{"formula": "Al4NP3", "sg": "R3m, no. 160", "xc": "GGA-PBE", "B_0 [GPa]": 93}
{"formula": "W2MoSi6", "sg": "C222, no. 21", "xc": "GGA-PBEsol", "B_0 [GPa]": 230}
{"formula": "Sc2Cd2CP2", "sg": "P-6m2, no. 187", "xc": "PET-OMAD-S (machine-learned potential)", "B_0 [GPa]": 92}
{"formula": "AuScZn2", "sg": "Fm-3m, no. 225", "xc": "PET-OMAD-S (machine-learned potential)", "B_0 [GPa]": 111}
{"formula": "BaWO3", "sg": "Pm-3m, no. 221", "xc": "GGA-PBEsol", "B_0 [GPa]": 209}
{"formula": "Ti2HF", "sg": "P-4m2", "xc": "MACE-MPA-0 (machine-learned potential)", "remark": "doubtful: it relaxed to a cell whose proportions differ from the given one's by over 8%", "B_0 [GPa]": 131}
{"formula": "B2 YZn", "xc": "DFT-LDA", "B_0 [GPa]": 74, "expt.": "bulk modulus 64.2 GPa (single crystal, from single-crystal elastic constants)"}
{"formula": "GeSSe", "sg": "P3m1, no. 156", "xc": "PBE+D3(BJ)", "B_0 [GPa]": 40}